Computed values

β-sodium azide, P-for-N substitution (P_N) (4-fold site), on 1 of 39 sublattice sites / DFT (r2SCAN) / calculated widest gap in the density of states around E_F 3.263 eV / calculated energy gap between occupied and unoccupied states 3.263 eV
SrY2F8 (strontium yttrium fluoride) (P4/mmm), O-for-F substitution (O_F), on 1 of 24 sublattice sites / B3PW91 / calculated widest gap in the density of states around E_F 4.181 eV / calculated energy gap between occupied and unoccupied states 4.181 eV / total magnetic moment per cell 1 μB / largest on-site spin moment 0.742 μB
SiGe5N8 (Pm), neutral antisite Si on the Ge sublattice (Si_Ge) (site 2 of 5), 28 atoms/cell / hybrid DFT (HSE06) / calculated widest gap in the density of states around E_F 4.147 eV / calculated energy gap between occupied and unoccupied states 4.147 eV
wurtzite cadmium monosulfide (P63mc), Sn-for-Cd substitution (Sn_Cd), on 1 of 24 sublattice sites / DFT (r2SCAN) / calculated widest gap in the density of states around E_F 0.838 eV / calculated energy gap between occupied and unoccupied states 0.838 eV [lab value: undoped CdS (P63mc): band gap = 2.5 eV]
MgZnSe2 (magnesium zinc selenide) (Cm), Cd-for-Zn substitution (Cd_Zn) (site 1 of 4), on 1 of 8 sublattice sites / hybrid DFT (HSE06) / calculated widest gap in the density of states around E_F 2.749 eV / calculated energy gap between occupied and unoccupied states 2.749 eV
Y2Mg3Si3N8 (Pm), Al-for-Si substitution (Al_Si) (site 2 of 2), on 1 of 6 sublattice sites / hybrid DFT (HSE06) / calculated widest gap in the density of states around E_F 2.258 eV / calculated energy gap between occupied and unoccupied states 0.000 eV / total magnetic moment per cell 1 μB / largest on-site spin moment 0.346 μB
Mg3CdSn2O8 (magnesium cadmium tin oxide) (Imm2), neutral antisite Cd on the Mg sublattice (Cd_Mg) (4-fold site), 28 atoms/cell / r2SCAN+D3(BJ)-ATM / calculated widest gap in the density of states around E_F 2.573 eV / calculated energy gap between occupied and unoccupied states 2.573 eV
In2Ga5Sb7 (indium gallium antimonide) (P1), Si-for-In substitution (Si_In), on 1 of 4 sublattice sites / hybrid DFT (HSE06) (remark: doubtful: the k-mesh, or the interpolation on it, may be too coarse) / calculated widest gap in the density of states around E_F 0.285 eV
w-indium mononitride / B1WC / calculated widest gap in the density of states around E_F 0.647 eV / calculated energy gap between occupied and unoccupied states 0.647 eV [lab value: band gap = 0.68 eV (300 K, direct)]
CaPbTi2O6 (calcium lead titanium oxide) (Amm2), neutral Ti-site vacancy (V_Ti), 30 atoms/cell / hybrid DFT (HSE06) / calculated widest gap in the density of states around E_F 1.779 eV / calculated energy gap between occupied and unoccupied states 1.779 eV
TiGeTe4, neutral antisite Te on the Ti sublattice (Te_Ti) in a sheet, 36 atoms/cell / hybrid DFT (HSE06) / calculated widest gap in the density of states around E_F 0.956 eV / calculated energy gap between occupied and unoccupied states 0.956 eV
rock-salt YN (Fm-3m), As substituting for N, 1 in 27 / DD-RSH-CAM / calculated widest gap in the density of states around E_F 0.857 eV / calculated energy gap between occupied and unoccupied states 0.857 eV [lab value: undoped YN (Fm-3m): band gap = 1.5 eV]
Si5Ge4Sn (C2), neutral antisite Sn on the Si sublattice (Sn_Si) (next to 1 Ge, 2 Si and 1 Sn), 40 atoms/cell / hybrid DFT (HSE06) / calculated widest gap in the density of states around E_F 0.905 eV / calculated energy gap between occupied and unoccupied states 0.905 eV
InAl5Sb6 (indium aluminum antimonide) (P3m1) / PBE0 / calculated widest gap in the density of states around E_F 2.098 eV / calculated energy gap between occupied and unoccupied states 2.098 eV
AgHg2AlTe4 (silver mercury aluminum telluride) (I-42m), Ga-for-Hg substitution (Ga_Hg), on 1 of 8 sublattice sites / hybrid DFT (HSE06) / calculated widest gap in the density of states around E_F 0.534 eV / largest on-site spin moment 0.082 μB
Li2MnI5 (lithium manganese iodide) (Cm) / HSEsol / calculated widest gap in the density of states around E_F 1.810 eV / calculated energy gap between occupied and unoccupied states 0.356 eV / largest on-site spin moment 4.164 μB
Zn7S4Se3 (R3), neutral antisite Se on the S sublattice (Se_S) (site 1 of 2), 28 atoms/cell / hybrid DFT (HSE06) / calculated widest gap in the density of states around E_F 2.780 eV / calculated energy gap between occupied and unoccupied states 2.780 eV
Zn4SSe2Te (R3m) / DD-r2SCANH / calculated widest gap in the density of states around E_F 1.760 eV / calculated energy gap between occupied and unoccupied states 1.760 eV
vacancy-ordered double perovskite rubidium hexaiodopalladate(IV) / hybrid DFT (HSE06) / calculated widest gap in the density of states around E_F 0.708 eV / calculated energy gap between occupied and unoccupied states 0.708 eV
rhombohedral LaAlO3 (R-3c) / B1WC / calculated widest gap in the density of states around E_F 5.167 eV / calculated energy gap between occupied and unoccupied states 5.167 eV [lab value: band gap = 5.6 eV (perovskite)]
CuSr2P2O8 (C2/m) / SOGGA11 (remark: not the ground state) / calculated widest gap in the density of states around E_F 3.428 eV / calculated energy gap between occupied and unoccupied states 0.451 eV
delafossite CuLaO2 / DD-RSH-CAM / calculated widest gap in the density of states around E_F 4.778 eV / calculated energy gap between occupied and unoccupied states 4.778 eV
rocksalt stannous telluride (Fm-3m), Zr-for-Sn substitution (Zr_Sn), on 1 of 16 sublattice sites / DFT (PBEsol) (remark: doubtful: the moment doesn't fit the electron count, so bands are partly filled on this k-mesh) / calculated widest gap in the density of states around E_F 0.252 eV / calculated energy gap between occupied and unoccupied states 0.000 eV [lab value: undoped SnTe (Fm-3m): band gap = 0.18 eV]
GaAl7P8 (gallium aluminum phosphide) (P-42m), neutral Al-site vacancy (V_Al) (site 2 of 4), 64 atoms/cell / DFT (PBEsol) / calculated widest gap in the density of states around E_F 1.002 eV / calculated energy gap between occupied and unoccupied states 0.053 eV
Na2Al2SSe3 (C2), Br substituting for S, 1 in 6 / hybrid DFT (HSE06) / calculated widest gap in the density of states around E_F 3.223 eV / calculated energy gap between occupied and unoccupied states 0.000 eV
AlB3As4 (R3m), Si substituting for As (site 4 of 4), 1 in 16 / hybrid DFT (HSE06) / calculated widest gap in the density of states around E_F 0.444 eV / calculated energy gap between occupied and unoccupied states 0.000 eV
Ga2Ti2O7 (gallium titanium oxide) (P21/c), Al-for-Ga substitution (Al_Ga), on 1 of 8 sublattice sites / hybrid DFT (HSE06) / calculated widest gap in the density of states around E_F 5.218 eV / calculated energy gap between occupied and unoccupied states 5.218 eV
lutetium disilicate (C2/m), Ta-for-Lu substitution (Ta_Lu), 25% Ta doping / hybrid DFT (HSE06) / calculated widest gap in the density of states around E_F 4.366 eV / calculated energy gap between occupied and unoccupied states 1.709 eV / total magnetic moment per cell 2 μB [lab value: undoped Lu2Si2O7 (C2/m): optical gap = 7.15 eV (10 K, exciton peak in synchrotron VUV luminescence excitation)]
BaUSi2O8 (Cmcm) / PBEsol+U+D3(BJ)-ATM / calculated widest gap in the density of states around E_F 3.721 eV / calculated energy gap between occupied and unoccupied states 3.721 eV
In2B25P27 (I-4m2), middle pair / DD-PBE0 / calculated widest gap in the density of states around E_F 1.489 eV / calculated energy gap between occupied and unoccupied states 1.489 eV
Na2CdSnS4 (sodium cadmium tin sulfide) (I-4), Sr-for-Na substitution (Sr_Na) (site 2 of 2), on 1 of 8 sublattice sites / hybrid DFT (HSE06) (remark: doubtful: the moment doesn't fit the electron count, so bands are partly filled on this k-mesh) / calculated widest gap in the density of states around E_F 2.546 eV / calculated energy gap between occupied and unoccupied states 0.000 eV / total magnetic moment per cell 0.750 μB / largest on-site spin moment 0.085 μB
MgCd2Zn5O8 (magnesium cadmium zinc oxide) (Pm), neutral antisite Cd on the Zn sublattice (Cd_Zn) (site 5 of 5), 32 atoms/cell / r2SCAN+D3(BJ) / calculated widest gap in the density of states around E_F 0.674 eV / calculated energy gap between occupied and unoccupied states 0.674 eV